## Si2CGe in P3m1, -3% biaxial strain parallel to (0001)
GGA-PBEsol results
DOS within ~0.4 eV of EF: 0.274 states/eV per atom

## cubic Li3Bi in Fm-3m
GGA-PBEsol results
lattice constant a: 6.645 Å
crystallographic density Dx: 5.202 g cm⁻³
average distance from each atom to its closest neighbor: 2.877 Å
shortest bond length from Li to its first coordination sphere: 2.877 Å
longest Li bond length in the first coordination shell: 2.877 Å
experiment: a = 6.721 Å (cubic BiF3 type), density = 5.06 g/cm³ (Fm-3m)

## hcp Ru in P63/mmc, -3.6% biaxial strain in the (11-20) plane
GGA-PBEsol results
DOS within ~0.2 eV of EF: 0.742 states/eV per atom
average vF: 6.869 10⁵ m/s
energy relative to the unstrained structure: 86.74 meV/atom
mean biaxial stress (tension positive): -29.41 GPa

## B3 aluminum phosphide, uniaxial strain ∥ [001]: -1.5%
GGA-PBEsol results
remark: without LO-TO splitting
highest phonon wavenumber at q = 0 (without LO–TO splitting): 438 1/cm
experiment: unstrained AlP (F-43m): zone-centre TO phonon = 440 cm⁻¹ (300 K)

## Hf2GeSiO8 in Pmmm
SevenNet-l3i5 (machine-learned potential) results
isotropic shear modulus μ (Hill approximation): 117.0 GPa
E_VRH: 299.9 GPa
VRH Poisson's ratio: 0.281
longitudinal wave velocity of the polycrystalline aggregate: 7.152 km s⁻¹
isotropic aggregate VS: 3.946 km s⁻¹
ΘD (elastic): 592.6 K

## La2MnHfO6 in P4/mmm, at 6 GPa
GGA-PBEsol results
lattice constant a: 3.960 Å
cell parameter along the c axis: 7.802 Å
crystallographic density Dx: 8.242 g cm⁻³
average distance from each atom to its closest neighbor: 2.078 Å
shortest bond length from Hf to its first coordination sphere: 1.980 Å
longest Hf bond length in the first coordination shell: 2.020 Å

## BaMgBi2Sb2 in Cm
r²SCAN+D3(BJ) results
remark: doubtful: it includes the strain energy of another functional's geometry
formation enthalpy: -0.34 eV/atom

## BaPbHfZrO6 in Pmmm, uniaxial strain ∥ [010]: -1%
r²SCAN results
remark: doubtful
me*: 0.64 m_0

## In4Te2SeS in P3m1
LDA results
remark: doubtful
isotropic shear modulus μ (Hill approximation): 14.39 GPa
E_VRH: 37.19 GPa
elastic stiffness coefficient c11: 64.72 GPa
elastic stiffness coefficient c12: 22.96 GPa
elastic stiffness coefficient c13: 18.03 GPa
elastic stiffness coefficient c33: 35.07 GPa

## KAg4In6 in P-6m2
PET-OMAD-S (machine-learned potential) results
min. optical phonon freq. at Γ (imag. as negative): 42.99 1/cm

## pre-perovskite lead titanate in I4/m, +3% biaxial strain parallel to (001)
CHGNet 0.3.0 (machine-learned potential) results
volume per atom: 16.1 Å^3/atom
experiment: unstrained PbTiO3 (I4/m): volume = 14.65 Å³/atom (293 K, diffraction)

## Ti3NbSi2C2 in Pmmm, pressurized to 16 GPa
GGA-PBEsol results
DOS within ~0.2 eV of EF: 0.406 states/eV per atom

## Al4NPAs2 in Cm
HSE06@PBE results
calculated direct gap Eg,dir: 0.269 eV

## FeB-type TiSi in Pnma
LDA results
lattice constant a: 6.410 Å
unit-cell edge length b: 3.596 Å
cell parameter along the c axis: 4.932 Å
crystallographic density Dx: 4.438 g cm⁻³
average distance from each atom to its closest neighbor: 2.452 Å
shortest Ti–X distance (X any atom): 2.525 Å
experiment: a = 6.55, b = 3.64, c = 4.99 Å (published cell of synthetic TiSi, on the paper's own axes), density = 4.32 g/cm³ (orthorhombic, theoretical density)

## IrAl2 in I4/mmm
r²SCAN results
DOS within ~0.2 eV of EF: 0.312 states/eV per atom
average vF: 5.701 10⁵ m/s

## WMo3S5Se3 in Cm, +0.75% biaxial strain parallel to (100)
GFN1-xTB (tight binding) results
remark: doubtful: it relaxed to a cell whose proportions differ from the given one's by over 8%
calculated energy band gap: 1.09 eV